DFT results

Q: What does r²SCAN give for cubic Zr-Ni-Be compound Zr3Ni6Be2 [#229]?
A: The formation energy is -0.45 eV per atom.

Task: estimate the r²SCAN+rVV10 result for MgAlSbSe [Pca21].
Answer: density 3.78 g/cm³, energy above competing phases 73 meV/atom and cohesive energy 3.55 eV/atom

Q: What does HSE06+TS (on r²SCAN+rVV10's structures) give for trigonal ordered TaTe0.25S1.75 [#156] (scheme: MBD-FI, parts: layers)?
A: The exfoliation energy in HSE06+TS is 33.2 meV/Å².

Q: What does r²SCAN give for interstitial H in TaN [Pm]?
A: The binding energy of one added H atom is -1.08 eV, the volume that one added H atom takes up is 2.0 Å³ and the change of the cell's net moment with one H atom added is 0.00 μB.

Q: What does DFT-LDA give for Y2PdN [Cmcm]?
A: The volume is 17.3 Å³ per atom.

In the lab, SnSO4 (Pnma) shows a volume of 13.87 Å³/atom (diffraction).
Task: estimate the r²SCAN result for SnSO4 [Pnma].
Answer: volume 14.9 Å³ per atom

Task: estimate the r²SCAN result for the (010) surface of HfIr [Cmcm].
Answer: work function 4.17 eV

Q: What does r²SCAN+rVV10 give for the (100) surface of Tl3GaTe4 [I-42m]?
A: The surface energy is 0.32 J/m².

Task: estimate the r²SCAN result for Heusler Ru2HfSn [Fm-3m].
Answer: net magnetic moment 0.00 μB per atom

Task: estimate the r²SCAN result for trigonal cesium bismuth vanadium oxide (Cs3BiV2O8) [#164].
Answer: formation energy -2.30 eV per atom

Task: estimate the r²SCAN+rVV10 result for the (0 1 0) monoclinic Ag12TcAs3Se16 surface [#8].
Answer: surface energy 0.37 J/m²

Task: estimate the r²SCAN result for orthorhombic CdInAsTe [#31].
Answer: calculated least direct gap 0.45 eV

Q: What does r²SCAN give for the (1 0 -1) triclinic LiZn6RuMo16O56 surface [#1] (remark: may be polar)?
A: The surface energy is 0.27 J/m².

Task: estimate the r²SCAN+D4 result for triclinic Te3SO12 [#2].
Answer: volume 12.3 Å³ per atom

Task: estimate the r²SCAN+rVV10 result for monoclinic AlMo3Si2ON8H3 [#8].
Answer: net magnetic moment 0.00 μB per atom

Q: What does r²SCAN+rVV10 give for tetragonal K2SbOF5 [#104]?
A: The density is 3.47 g/cm³, the energy above competing phases is 45 meV/atom and the cohesive energy is 3.97 eV/atom.

Task: estimate the r²SCAN result for cubic CoAsTe [#198].
Answer: net magnetic moment 0.00 μB per atom

Task: estimate the r²SCAN+rVV10 result for monoclinic bismuth manganese oxide (BiMnO5) [#15].
Answer: volume 14.2 Å³ per atom

Q: What does r²SCAN give for orthorhombic HfTa2Nb2W12Os2 [#65]?
A: The bulk modulus is 286 GPa.

Task: estimate the r²SCAN result for Sn7OsSi16O48 [P2] (remark: the magnetic order is undecided).
Answer: net magnetic moment 0.03 μB per atom

Q: What does r²SCAN+rVV10 give for Sr2Si5N8 [Pmn21]?
A: The shear modulus is 98 GPa and the Young's modulus is 246 GPa.

Q: What does r²SCAN give for hexagonal scandium tungsten carbide (ScWC2) [#194]?
A: The shear modulus is 175 GPa and the Young's modulus is 431 GPa.

Q: What does r²SCAN give for orthorhombic La-Ag-Al compound LaAg7Al5 [#44]?
A: The density is 7.32 g/cm³, the energy above competing phases is 0 meV/atom, the cohesive energy is 3.45 eV/atom and the states at Fermi level is 0.34 per eV per atom.

Q: What does r²SCAN+rVV10 give for triclinic GeAs2O7 [#2]?
A: The density is 4.35 g/cm³, the energy above competing phases is -5 meV/atom and the cohesive energy is 4.47 eV/atom.

Q: What does r²SCAN give for cubic yttrium copper aluminum oxide (YCu3Al4O12) [#204]?
A: The formation energy is -2.40 eV per atom.

Experiment gives Ge (Fd-3m) a surface energy of 1.06 J/m² ({111} implied).
Q: What does r²SCAN give for the (1 0 2) ST12 germanium surface (remark: may be polar)?
A: The surface energy is 0.90 J/m².

Q: What does HSE give for CuAl2O3(OH) [Cm]?
A: The calculated least direct gap is 4.41 eV.

Task: estimate the a learned potential, on a structure that the potential relaxed and DFT didn't result for orthorhombic potassium thallium carbide (KTl3C2) [#71].
Answer: volume by a learned potential, on a structure that it relaxed and DFT didn't 23.76 Å³ per atom, formation energy by a learned potential, on a structure that it relaxed and DFT didn't -0.045 eV per atom and energy above rivals by a learned potential, on a structure that it relaxed and DFT didn't 33 meV per atom

Task: estimate the r²SCAN result for orthorhombic CsKCuPO4 [#19].
Answer: volume 17.1 Å³ per atom

Q: What does r²SCAN give for tetragonal cesium nickel copper arsenide (CsNiCuAs2) [#129]?
A: The formation energy is -0.33 eV per atom.

Q: What does r²SCAN+rVV10 give for rhombohedral Zn2Ni(BF4)2F6 [#148]?
A: The formation energy is -2.58 eV per atom.

Task: estimate the r²SCAN+U (on a learned potential's structures, which DFT didn't relax again where its forces were small, with any size correction from that potential's own relaxations) result for cubic nickel orthovanadate (Ni3V2O8) [#212] (ion: Cu, by: interstitial, directions: 1).
Answer: migration barrier for interstitial Cu along the easiest path 2.83 eV